Simulation summary

Q: What does r2SCAN meta-GGA give for VCrPt6 in P4/mmm?
A: The volume per atom is 15 Å³ per atom.

Q: What does GAM give for PbSnO<sub>3</sub> in I4/mcm?
A: The volume per atom is 14 Å³ per atom.
When PbSnO3 (Fd-3m) is measured, the volume is 15.39 Å³/atom (diffraction).

Task: estimate the HSE06+D3 result for CS<sub>2</sub> in Cmce (at 1 GPa).
Answer: volume per atom 25 Å³ per atom

Task: estimate the DFT (PBEsol) result for Fe5Sn2Si in Cmmm (remark: not the ground state).
Answer: volume per atom 13 Å³ per atom

Task: estimate the rev-vdW-DF2 result for PdCrTe4 in P2/m.
Answer: volume per atom 25 Å³ per atom

Q: What does TM give for V<sub>4</sub>RhPt in F-43m?
A: The volume per atom is 13 Å³ per atom.

Task: estimate the HSE06 hybrid DFT result for TaTi<sub>2</sub> in P6<sub>3</sub>/mmc.
Answer: volume per atom 17 Å³ per atom

Q: What does DFT (PBEsol) give for ZnY<sub>2</sub>GeN<sub>4</sub> in I-42m?
A: The volume per atom is 15 Å³ per atom.

Q: What does r2SCAN meta-GGA give for TiZrCN in R3m (-0.8% uniaxial strain along [1-100])?
A: The volume per atom is 11 Å³ per atom.

Task: estimate the BEEF-vdW result for RbBiCl<sub>6</sub> in R-3m.
Answer: volume per atom 36 Å³ per atom

Task: estimate the DFT (PBEsol) result for Hf<sub>3</sub>Ru<sub>3</sub>GeSi<sub>2</sub> in P-62m.
Answer: volume per atom 16 Å³ per atom

Q: What does r2SCAN+D3(BJ) give for MgBrI in P6<sub>3</sub>mc (at 4 GPa)?
A: The volume per atom is 27 Å³ per atom.

Q: What does r2SCAN meta-GGA give for AgVS2 in P63/mmc?
A: The volume per atom is 17 Å³ per atom.

Q: What does r2SCAN meta-GGA give for ordered Sr<sub>0.5</sub>Ca<sub>0.5</sub>Ni<sub>2</sub>F<sub>6</sub> in C2/m (+1% biaxial strain in the (001) plane)?
A: The volume per atom is 13 Å³ per atom.

Task: estimate the optB88-vdW result for TiSn<sub>2</sub>NbTe<sub>8</sub> in P3m1.
Answer: volume per atom 31 Å³ per atom

Q: What does r2SCAN meta-GGA give for ZrTa3Si2 in Fmm2?
A: The volume per atom is 17 Å³ per atom.

Task: estimate the r2SCAN meta-GGA result for Pt4Pd5 in I4/mmm (at 4 GPa).
Answer: volume per atom 15 Å³ per atom

Q: What does HSE06+D3 give for C<sub>2</sub>N<sub>2</sub> in Pbca (+2% biaxial strain in the (001) plane)?
A: The volume per atom is 18 Å³ per atom.

Task: estimate the DFT (PBEsol) result for Cr<sub>3</sub>MnO<sub>8</sub> in Cm.
Answer: volume per atom 11 Å³ per atom

Task: estimate the vdW-DF-C09 result for KAg<sub>3</sub>S<sub>2</sub> in R-3m.
Answer: volume per atom 22 Å³ per atom

Q: What does DFT (PBEsol) give for La<sub>3</sub>NbO<sub>7</sub> in Cmcm?
A: The volume per atom is 15 Å³ per atom.
When it is measured, the volume is 15.01 Å³/atom (diffraction).

Task: estimate the DFT-LDA result for Sr<sub>5</sub>PbS<sub>6</sub> in P-31m.
Answer: volume per atom 26 Å³ per atom

Task: estimate the r2SCAN meta-GGA result for Co<sub>2</sub>Pt<sub>3</sub>Pd<sub>2</sub> in C2/m (spins ferromagnetic).
Answer: volume per atom 14 Å³ per atom

Q: What does PET-OMat-S (machine-learned potential) give for Ta4Mo2C3 in P3m1?
A: The volume per atom is 13 Å³ per atom.

Task: estimate the rev-vdW-DF2 result for ordered W<sub>0.5</sub>Mo<sub>0.5</sub>Te<sub>2</sub> in Cmm2.
Answer: volume per atom 26 Å³ per atom

Task: estimate the DFT-LDA result for FeCu<sub>3</sub>Ni<sub>3</sub> in I4mm.
Answer: volume per atom 10 Å³ per atom

Task: estimate the DFT (PBEsol) result for A15 V<sub>3</sub>Si.
Answer: volume per atom 13 Å³ per atom
Experimentally, V3Si (Pm-3n) has a volume of 13.24 Å³/atom (diffraction).

Task: estimate the DFT (PBEsol) result for NaRuO<sub>3</sub> in R-3c (remark: not the ground state; doubtful).
Answer: volume per atom 11 Å³ per atom

Q: What does r2SCAN meta-GGA give for InBi in P4/nmm (+4.5% biaxial strain in the (100) plane)?
A: The volume per atom is 33 Å³ per atom.
When unstrained InBi (P4/nmm) is measured, the volume is 29.88 Å³/atom (diffraction).

Task: estimate the r2SCAN meta-GGA result for RbBaCl<sub>3</sub> in P4/mbm.
Answer: volume per atom 39 Å³ per atom

Q: What does MS0 give for In<sub>4</sub>N<sub>3</sub>P in Cc?
A: The volume per atom is 18 Å³ per atom.

Task: estimate the PET-MAD-S 1.6 (machine-learned potential) result for Ir<sub>2</sub>Rh<sub>3</sub>Ag in P3m1 (-0.75% uniaxial strain along [0001]).
Answer: volume per atom 14 Å³ per atom